| formula | space group | system | theory | result | measured |
|---|---|---|---|---|---|
| Cu<sub>2</sub>BaGeS<sub>4</sub> | P3<sub>1</sub>21 | - | PBE | formation energy -0.8 eV/atom | - |
| CsHoZnTe3 | Cmcm | - | LAK | lattice constant a 4.477 Å; lattice constant b 17.172 Å; lattice constant c 11.830 Å | a = 4.376, b = 16.721, c = 11.582 Å (153 K, diffraction, on the paper's own axes) |
| KSb | P21/c | - | B3LYP | calculated least direct gap 1.56 eV | band gap 0.9 eV |
| orthorhombic silicon diselenide | - | - | r2SCAN+D3 | volume 28 Å³/atom | volume 28.28 Å³/atom (diffraction) |
| Ti2InC | P63/mmc | - | rev-vdW-DF2 | volume 15 Å³/atom | - |
| cotunnite-type PbBr2 | Pnma | - | vdW-DF3-opt2 | volume 30 Å³/atom | volume 30.32 Å³/atom (diffraction) |
| wurtz-stannite MgCu<sub>2</sub>SiS<sub>4</sub> | - | - | HSE06 | formation energy -0.9 eV/atom | - |
| Hg<sub>3</sub>AsS<sub>4</sub>Br | P6<sub>3</sub>mc | - | HSE06, corrected for spin-orbit coupling | calculated least direct gap 2.65 eV | - |
| iron monoaluminide | Pm-3m | - | r2SCAN | volume 13 Å³/atom | volume 12.32 Å³/atom (diffraction) |
| ordered In<sub>0.5</sub>Al<sub>0.5</sub>P | I-42d | on the r2SCAN structure | G0W0@r2SCAN | calculated band gap 2.6 eV | In0.5Al0.5P (alloy, F-43m): smallest direct gap 2.69 eV (film, 5 K) |
| half-Heusler MnNiSb | F-43m | - | PBEsol | magnetic moment 1.3 μB/atom | saturation moment per atom 1.283 μB |
| PdAg<sub>2</sub>O<sub>2</sub> | Immm | - | AM05 | lattice constant a 2.982 Å; lattice constant b 4.491 Å; lattice constant c 10.021 Å | a = 3.008 Å (X-ray powder diffraction, on the paper's own axes) |